crystal  symmetry  system  experiment  theory  remark  result
Hf1 O6 Pb2 Zr1  #99  -  -  BLYP  -  electron band mass 0.35 m_e
Al1 Co1 Ni1  #156  -  -  WC  -  density of electronic states g(E) within roughly 0.2 eV on either side of the Fermi level 1.071 states/eV per atom; mean magnitude of the group velocity on the Fermi surface 2.144 10⁵ m/s; spin polarisation near the Fermi level -36.98 %; largest local magnetic moment (spin contribution) 1.214 Bohr magnetons
Ca2Si (dicalcium silicide)  #194  -  -  PBE+SOC  -  density of electronic states g(E) within roughly 0.2 eV on either side of the Fermi level 0.087 states/eV per atom
KScZr2O6  Amm2  on the lattice of KScTi2O6  -  DFT (PBEsol)  -  direction-averaged hole mass mh (harmonic mean) 1.580 m_e
Ge4 Si3 Sn1  #38  -3% equibiaxial strain in (001), other strain components zero  -  DFT (PBE)  without LO-TO splitting  highest Γ-point phonon frequency 407 cm^-1
Ba2 O6 Sn1 Ti1  #225  (110) biaxial strain, ε = +0.75%  -  DFT (PBE)  without LO-TO splitting  highest Γ-point phonon frequency 704 cm^-1
As1 Ga1 In1 Sb1  #25  -  -  DFT (PBE)  -  cell volume per atom 29.8 A^3/atom
NbO2 (niobium(IV) oxide)  #141  -  -  DFT-LDA  -  density of electronic states g(E) within roughly 0.2 eV on either side of the Fermi level 0.262 states/eV per atom
WMoS2Se2  P-6m2  -  -  PBE+D3(BJ)  -  lattice parameter a 3.213 Å; unit-cell edge length c 12.40 Å; density 7.520 g/cm³; mean NN distance 2.469 Å; shortest Mo–neighbor distance in the first coordination shell 2.414 Å; largest Mo–ligand distance in the first coordination shell 2.414 Å
Br1 Cl1 F2 Pb2  #99  uniaxial [100] strain of -3%  -  DFT (PBE)  -  electron band mass 0.47 m_e
WMoP3N  Cm  -  -  DFT (r2SCAN)  -  formation enthalpy -0.31 eV/atom
HfTiO4 (hafnium titanate)  #115  P = 3 GPa  -  DFT (PBE)  -  cell volume per atom 10.5 A^3/atom
Br4 Mg1 Mn1  -  2D sheet  -  HSE03  -  magnetic moment per atom 0.83 μB/atom
Mo2 N3 W1  #187  -  -  PET-OMat-S (machine-learned potential)  -  incompressibility 348 GPa
sphalerite (zinc monosulfide)  -  +3% equibiaxial strain in (001), other strain components zero  -  DFT (PBE)  doubtful  strain energy Es 12.94 meV atom⁻¹
Mo1 Nb2 Se8 W1  #25  uniaxial [001] strain of -2.25%  -  PBE+D3(BJ)  -  strain energy Es 5.172 meV atom⁻¹; σ_uniaxial (tensile > 0) -3.658 GPa
B3 Ga1 N2 P2  #156  in the AlB3N2P2 lattice  -  r2SCAN+rVV10  -  direction-averaged hole mass mh (harmonic mean) 1.298 m_e
Br1 Cs1 I2 Sn1  #74  C2/m atomic arrangement  -  MACE-MPA-0 (machine-learned potential)  -  cell volume per atom 46.6 A^3/atom
Co2 Pd1 Ru1 Si8  #47  P = 12 GPa  -  DFT (r2SCAN)  -  cell volume per atom 13.0 A^3/atom
Al3 As2 P1  #156  -  -  TPSS  doubtful: it includes the strain energy of another functional's geometry  formation enthalpy -0.54 eV/atom
Mo4 S1 Se1 Te6  #6  uniaxial [010] strain of -1%  -  r2SCAN+D3(BJ)  -  cell volume per atom 23.6 A^3/atom
Ge1 N8 Si5  #6  uniaxial [010] strain of +2%  -  DFT (r2SCAN)  -  largest N–ligand distance in the first coordination shell 1.832 Å; average transverse strain -0.371 %
WC-type niobium(III) nitride  -  -  volume 10.44 Å³/atom (diffraction)  DFT (PBE)  -  cell volume per atom 11.0 A^3/atom
Al3 La2 O9 Y1  #164  uniaxial [11-20] strain of -0.8%  -  PBE0@PBE  -  calculated energy gap 5.61 eV
Zn2HgSeTe2  P3m1  -  -  DFT (PBE)  doubtful: it includes the strain energy of another functional's geometry  formation enthalpy -0.37 eV/atom
TiHfCN  P4/mmm  +0.8% uniaxial strain along [001]  -  DFT (PBEsol)  -  cell volume per atom 10.9 A^3/atom
Mn2 S1 Se1  #187  P = 15 GPa  -  DFT (PBE)  doubtful  density of electronic states g(E) within roughly 0.2 eV on either side of the Fermi level 0.349 states/eV per atom
sarcopside-type Ni3P2O8  #14  -  -  DFT (PBEsol)  doubtful  direction-averaged hole mass mh (harmonic mean) 1.878 m_e
1T-germanium(IV) selenide  #164  in the SnSe2 lattice  -  DFT (r2SCAN)  -  mean magnitude of the group velocity on the Fermi surface 2.888 10⁵ m/s
Nb1 O6 Zr2  #164  -  -  DFT (PBEsol)  -  cell volume per atom 10.5 A^3/atom
Co1 Mn2 O8 Sb2  #14  -  -  PBE+U  -  largest local magnetic moment (spin contribution) 4.580 Bohr magnetons
Al3PAsSb  P3m1  -1.5% biaxial strain in the (0001) plane  -  DFT (r2SCAN)  -  cell volume per atom 23.6 A^3/atom